First-principles data

Q: What does r2SCAN give for Bi2MgTe4 (R-3m)?
A: The volume is 33.7 Å³ per atom.

Task: estimate the r2SCAN+rVV10 result for Zn2BO4H (P21).
Answer: volume 11.1 Å³ per atom

Q: What does r2SCAN give for Ga6Sr5O14 (Cmc21)?
A: The volume is 14.8 Å³ per atom.

Task: estimate the r2SCAN+rVV10 result for Ba2Ge2Te5 (Pna21).
Answer: volume 34.3 Å³ per atom

Q: What does r2SCAN+rVV10 give for TaNiSi (Pnma)?
A: The volume is 13.2 Å³ per atom.

Q: What does r2SCAN give for WZr7Hf8O32 (P1)?
A: The volume is 11.2 Å³ per atom.

Task: estimate the r2SCAN result for CdMg4Se5 (P3m1).
Answer: volume 26.8 Å³ per atom

Task: estimate the r2SCAN result for Pd48SiP15 (Cm).
Answer: volume 14.7 Å³ per atom

Task: estimate the HSE06+D3 result for GaInAg2Te2Se2 (C2).
Answer: volume 28.0 Å³ per atom

Task: estimate the r2SCAN result for ScCu3Se3 (R-3).
Answer: volume 18.5 Å³ per atom

Q: What does r2SCANh give for Cu8Cd3Sn4MoTe8Se8 (Imm2)?
A: The volume is 27.0 Å³ per atom.

Task: estimate the HSEsol result for Ca8La8Fe8Sn7RuO48 (P1).
Answer: volume 12.0 Å³ per atom

Task: estimate the r2SCAN result for Ga3Cu2Hf2 (I4/mmm).
Answer: volume 15.9 Å³ per atom

Task: estimate the PBEsol result for Sc3SbTe2 (R-3m).
Answer: volume 24.6 Å³ per atom

Q: What does HSE06 give for BaYAgSe3 (Cmcm)?
A: The volume is 27.2 Å³ per atom.
Measurements on BaYAgSe3 (Cmcm) find a volume of 26.36 Å³/atom (diffraction).

Task: estimate the r2SCAN result for monazite-type BiPO4 (P21/c) (no spin).
Answer: volume 12.4 Å³ per atom
Experimentally, BiPO4 (P21/m) has a volume of 13.44 Å³/atom (diffraction).

Task: estimate the r2SCAN result for PbAu3Pd4 (I4/mmm).
Answer: volume 16.9 Å³ per atom

Task: estimate the r2SCAN result for Mo3C2 (R-3c).
Answer: volume 11.7 Å³ per atom

Q: What does PBEsol give for Mg2Co3Si (R-3m)?
A: The volume is 12.8 Å³ per atom.

Q: What does r2SCAN give for Er2GeS (I41/amd)?
A: The volume is 22.5 Å³ per atom.

Task: estimate the r2SCAN+rVV10 result for Ga3AsTeSe2 (Cm).
Answer: volume 25.3 Å³ per atom

Task: estimate the r2SCAN result for Ti3Mn2O8 (C2/m).
Answer: volume 11.2 Å³ per atom

Q: What does r2SCAN+U give for Mg2CoTa2O8 (C2/c)?
A: The volume is 11.1 Å³ per atom.

Q: What does HSE06 give for Ga2Cu2Te3S (C2)?
A: The volume is 25.2 Å³ per atom.

Task: estimate the r2SCAN+rVV10 result for K3TaO8 (I-42m).
Answer: volume 14.6 Å³ per atom

Q: What does r2SCAN+rVV10 give for Sn3Zr5 (P63/mcm)?
A: The volume is 22.6 Å³ per atom.

Q: What does r2SCAN give for RhZn15O16 (Cm)?
A: The volume is 12.0 Å³ per atom.

Task: estimate the r2SCAN result for Ir2Ba3LiO9 (P63/mmc) (non-spin-polarized).
Answer: volume 13.7 Å³ per atom
Experimentally, Ir2Ba3LiO9 (P63/mmc) has a volume of 13.80 Å³/atom (diffraction).

Task: estimate the r2SCAN+rVV10 result for In2Cu2Te3S (C2).
Answer: volume 27.4 Å³ per atom

Task: estimate the r2SCAN+rVV10 result for Sc2SnTe (Cmcm).
Answer: volume 24.3 Å³ per atom

Q: What does PBE0 give for CoSc8Al7F48 (R-3)?
A: The volume is 13.9 Å³ per atom.

Q: What does r2SCAN give for MnAuSn (F-43m)?
A: The volume is 21.3 Å³ per atom.